{"formula": "ZnS", "sg": "P3m1", "case": "-0.5% biaxial strain in the (10-10) plane", "xc": "hybrid DFT (HSE06)", "calculated E_g (direct) [eV]": 3.341, "E_strained − E_unstrained [meV atom⁻¹]": 0.426, "half-trace of the in-plane stress tensor (compression negative) [GPa]": -0.684, "experiment": "unstrained ZnS (zincblende, F-43m): band gap = 3.8 eV (direct)"}
{"formula": "Ag2CaSnSe4", "sg": "I-42m", "xc": "HISS", "calculated E_g (direct) [eV]": 2.039, "hole effective mass m_h* harmonically averaged over directions [mₑ]": 0.449}
{"formula": "RbLaIn2I6", "sg": "R3, #146", "xc": "HISS+SOC", "calculated E_g (direct) [eV]": 3.270}
{"formula": "SiO2", "sg": "C2221", "case": "at 2 GPa", "xc": "DD-r²SCANH", "calculated E_g (direct) [eV]": 10.42, "experiment": "SiO2 (P42/mnm) at ambient pressure: optical gap = 8.75 eV (single crystal, 290 K, optical absorption threshold)"}
{"formula": "HfZr2TiO8", "sg": "Cmm2, #35", "xc": "vdW-DF-cx", "calculated E_g (direct) [eV]": 2.662}
{"formula": "Al2CTe", "sg": "I-42d, #122", "xc": "evGW0@r²SCAN", "calculated E_g (direct) [eV]": 1.456}
{"formula": "strontium zinc tungstate", "sg": "I4/m, #87", "xc": "HISS+SOC", "calculated E_g (direct) [eV]": 5.569}
{"formula": "NbOCl2Br", "sg": "C2/m", "xc": "DFT (r2SCAN)", "calculated E_g (direct) [eV]": 2.491}
{"formula": "Ag2CdTiTe4", "sg": "I-42m, #121", "xc": "hybrid DFT (HSE06)", "calculated E_g (direct) [eV]": 1.513, "hole effective mass m_h* harmonically averaged over directions [mₑ]": 0.654}
{"formula": "RbYS2", "sg": "R-3m, #166", "case": "keeping the CsYS2 lattice", "xc": "WC", "calculated E_g (direct) [eV]": 2.724}
{"formula": "Cd4S3Te", "sg": "Cm", "case": "-1% uniaxial strain along [100]", "xc": "r²SCAN+rVV10", "calculated E_g (direct) [eV]": 0.860}
{"formula": "In3AlPAs3", "sg": "Pmm2, #25", "case": "under an applied pressure of 2 GPa", "xc": "PBEsol+D3(BJ)", "calculated E_g (direct) [eV]": 0.369}
{"formula": "Al2GaB2P5", "sg": "Cm, #8", "xc": "PBEsol+D3", "calculated E_g (direct) [eV]": 0.360}
{"formula": "In2BP3", "sg": "I-4m2, #119", "case": "-2.4% (001) biaxial strain", "xc": "hybrid DFT (HSE06)", "calculated E_g (direct) [eV]": 0.966}
{"formula": "LiMgBi", "sg": "R-3m", "xc": "hybrid DFT (HSE06)", "calculated E_g (direct) [eV]": 1.317, "experiment": "LiMgBi (antifluorite type, F-43m): band gap = 0.4 eV"}
{"formula": "Ba3MoO6", "sg": "C2/m", "case": "+1.5% biaxial strain in the (001) plane, other dimensions held", "xc": "DFT (r2SCAN)", "calculated E_g (direct) [eV]": 2.699}